* orthorhombic TaWMo2P4 (#25), -1.6% biaxial strain in the (001) plane: PBE calculated energy band gap 0.0 eV
* trigonal ScGe2SbTe5 (#156), at 4 GPa: HSE06 (remark: doubtful: the step to a band edge, which was taken from another method's bands, may not hold here) calculated energy band gap 0.4 eV
* monoclinic ordered Mg0.5Zn0.5O (#8), at 6 GPa: HSE06@PBE calculated energy band gap 3.9 eV; vs lab value: Mg0.5Zn0.5O (alloy): band gap 4.5 eV (film, metastable solid solution)
* orthorhombic ZnCdSi (#69), on the lattice of CuCdSi: AM05 calculated energy band gap 0.0 eV
* monoclinic ordered Mg0.2Cd0.8O (#8): HSE03 calculated energy band gap 1.3 eV
* tetragonal HgInAlTe4 (#82), +2.4% uniaxial strain along [110]: HSE06 calculated energy band gap 1.6 eV
* Hg2ZnTe3 (C2), +1% biaxial strain in the (100) plane: PBE0@PBE calculated energy band gap 1.5 eV
* orthorhombic GeSc2Se2Te2 (#44), -0.5% uniaxial strain along [010]: PBEsol calculated energy band gap 0.2 eV
* orthorhombic NiSi (#59), +2.4% uniaxial strain along [010]: rev-vdW-DF2 (remark: doubtful: it relaxed to a cell whose proportions differ from the given one's by over 8%) calculated energy band gap 0.0 eV; vs lab value: unstrained NiSi (Pnma): band gap 0 eV (a metal, no gap)
* monoclinic PtPdSe3S (#4), +1.5% uniaxial strain along [010]: rev-vdW-DF2 calculated energy band gap 0.2 eV
* trigonal ScInGaN3 (#156): LDA calculated energy band gap 1.5 eV
* Ga3AlO6 (R-3): PBEsol calculated energy band gap 3.3 eV; vs lab value: Al0.5Ga1.5O3 (alloy, monoclinic beta, C2/m): band gap 5.15 eV (film, XPS energy loss onset)